DFT results

At the HSE06 hybrid DFT level, Cd2SSe [P6_3mc, No. 186] (at the lattice parameters of Hg2SSe) shows a calculated band gap of 1.66 eV.
At the DFT (PBE) level, PdAu6CoIn2 [P3m1, No. 156] (remark: not the ground state) shows a spin polarisation near the Fermi level of -49.45 % and a largest spin moment on one atom of 1.841 μB.
According to revPBE+D3(BJ), CuBiPCl [Pmn2_1, No. 31] (remark: doubtful: it includes the strain energy of another functional's geometry) has a formation energy of -0.17 eV/atom.
According to DFT (PBEsol), Ga3AlAs4 [P-4m2, No. 115] (+2% (001) biaxial strain) has a calculated smallest direct gap of 0.430 eV. Experiment gives Ga0.75Al0.25As (alloy, F-43m) a band gap of 1.81 eV (film, 300 K, direct, reflectivity).
According to HSE06 hybrid DFT, In8P3As5 [Amm2, No. 38] (ordered Amm2 structure with 54% unlike-atom pairs) (remark: doubtful: it includes the strain energy of another functional's geometry) has an energy relative to the Amm2 order with 42% unlike pairs of 0.521 meV/atom.
According to r2SCAN meta-GGA, Sr4Fe4O11 [Cmmm, No. 65] (under uniaxial strain of -2% in the [001] direction) has a density of states within about 0.4 eV of the Fermi level of 0.193 states/eV per atom, a spin polarisation near the Fermi level of -39.04 %, a largest spin moment on one atom of 3.824 μB, an energy relative to the unstrained cell of 4.189 meV/atom and a uniaxial stress, positive in tension of -5.398 GPa. As measured, unstrained Sr4Fe4O11 (Cmmm) has an ordered moment of 3.55 μB (for Fe, the largest, as the other Fe site stays paramagnetic).
According to PBE+D3(BJ), Ga2SeS [P63mc] (+2% uniaxial strain along [1-100]) has an electron effective mass of 0.15 m_e.
According to DFT (PBEsol), hexagonal palladium silicide (under uniaxial strain of -1.2% in the [1-100] direction) has a volume of 13.9 Å³/atom. In experiments on unstrained Pd2Si (P-62m), the volume is 13.94 Å³/atom (diffraction).
At the DFT (PBEsol) level, GeTiO2Se [Pmm2] (remark: doubtful: the gap is so narrow that the bands may be inverted) shows an electron effective mass of 0.18 m_e.
At the EAM (force field) level, PdPt2Ni [Pmmm, No. 47] shows a volume of 13.8 Å³/atom.
According to DFT (PBE), GaTaCGe [P3m1, No. 156] (remark: doubtful) has a shortest distance from Ga to its first shell of neighbours of 1.994 Å.
At the DFT (PBE) level, Sr2ZrSnO6 [C2/m, No. 12] (+1.5% equibiaxial strain in (001), other strain components zero) (remark: doubtful) shows a hole mass (harmonic mean over directions) of 2.165 m_e.
According to DFT (PBEsol), Ga5ScN6 [R3, No. 146] has a bulk modulus of 177 GPa.
At the HSE06@PBE level, a sheet of AlNbAs2Br2 (remark: doubtful) shows an electron affinity of 4.46 eV.
At the DFT (PBE) level, orthorhombic platinum silicide [Pnma, No. 62] (under uniaxial strain of +3% in the [100] direction) shows a density of states within about 0.2 eV of the Fermi level of 0.268 states/eV per atom, an energy relative to the unstrained cell of 7.141 meV/atom and a uniaxial stress, positive in tension of 4.750 GPa.
At the PBE+D3(BJ) level, Hg2AsI [R3m, No. 160] shows a density of 7.367 g/cm³, a mean distance to the nearest neighbour of 2.698 Å, a lattice constant a of 4.533 Å, a lattice constant c of 22.92 Å and a mean distance from the Hg site to its first shell of neighbours of 2.602 Å.
At the r2SCAN meta-GGA level, HfTaV2S8 [P2/m, No. 10] shows a calculated band gap of 0.00 eV.
At the DFT-LDA level, W2TeO9 [Cm, No. 8] (remark: doubtful: it includes the strain energy of another functional's geometry) shows an energy relative to the Cmmm order of -13.73 meV/atom.
At the DFT (PBEsol) level, Co2AgPd [P2/m, No. 10] (magnetic moments reversed on every other (001) plane) shows a volume of 13.2 Å³/atom.
According to PET-OMAD-S (machine-learned potential), Ga3PAs2 [I-4m2, No. 119] (at the lattice parameters of In3PAs2) has a bulk modulus of 20 GPa.
At the PET-OMat-S (machine-learned potential) level, GdCuSb [P63/mmc] shows a volume of 22.7 Å³/atom.
At the DFT (PBEsol) level, CuCo2 [P-3m1] shows a mean Fermi velocity of 3.670 10⁵ m/s, a largest spin moment on one atom of 1.572 μB, a Drude plasma energy (mean over directions) of 6.317 eV, a Drude plasma energy (in the basal plane) of 6.547 eV, a Drude plasma energy (along c) of 5.829 eV and a resistivity times mean free path, ρλ (mean over directions) of 7.150 10⁻¹⁶ Ω m².
According to DFT (PBEsol), a freestanding sheet of CrGaS2I2 has a mean in-plane Young's modulus of the sheet of 74.00 N/m and a largest spin moment on one atom of 2.663 μB.
According to DFT (PBEsol), cubic cadmium sulfide [F-43m, No. 216] (remark: doubtful: it includes the strain energy of another functional's geometry) has an energy relative to the wurtzite structure of 1.49 meV/atom.
At the WC level, BaSrHfTiO6 [F-43m, No. 216] shows a volume of 13.2 Å³/atom.
At the DFT (PBE) level, La3Co4In2Sn2 [Immm] shows a formation energy of -0.22 eV/atom.
According to r2SCAN meta-GGA, L12 FeNi3 [Pm-3m, No. 221] (under uniaxial strain of +1.5% in the [001] direction) has a magnetic moment of 1.32 μB/atom. In experiments on unstrained FeNi3 (Cu3Au type, Pm-3m), the saturation moment per atom is 1.2 μB (0 K, ordered state).
At the MACE-MPA-0 (machine-learned potential) level, PdNiSi [F-43m, No. 216] shows an elastic constant C11 of 141.6 GPa, an elastic constant C12 of 128.1 GPa and an elastic constant C44 of -29.45 GPa.
At the GFN1-xTB (tight binding) level, rutile TiO2 [P42/mnm] (+1.2% biaxial strain in the (100) plane) shows a calculated band gap of 1.44 eV. When unstrained TiO2 (rutile, P42/mnm) is measured, the band gap is 3.0 eV.
At the DFT (PBEsol) level, CrFe3O6 [R3, No. 146] (+1% (0001) biaxial strain) shows a magnetic moment of 0.20 μB/atom.
According to DFT (PBE), hexagonal close-packed lutetium (under uniaxial strain of -1.5% in the [0001] direction) has a lattice constant a of 3.512 Å, a lattice constant c of 5.386 Å, a density of 10.10 g/cm³, a mean distance to the nearest neighbour of 3.371 Å, a shortest distance from Lu to its first shell of neighbours of 3.371 Å and a longest distance from Lu to its first shell of neighbours of 3.512 Å. As measured, unstrained Lu (hexagonal, P63/mmc) has a = 3.505, c = 5.553 Å. As measured, unstrained Lu (α, hcp, P63/mmc) has a density of 9.84 g/cm³ (293 K).
At the PET-OMAD-S (machine-learned potential) level, ferroelectric orthorhombic zirconia shows a volume of 11.2 Å³/atom. In the lab, ZrO2 (Pca21) shows a volume of 11.28 Å³/atom (diffraction).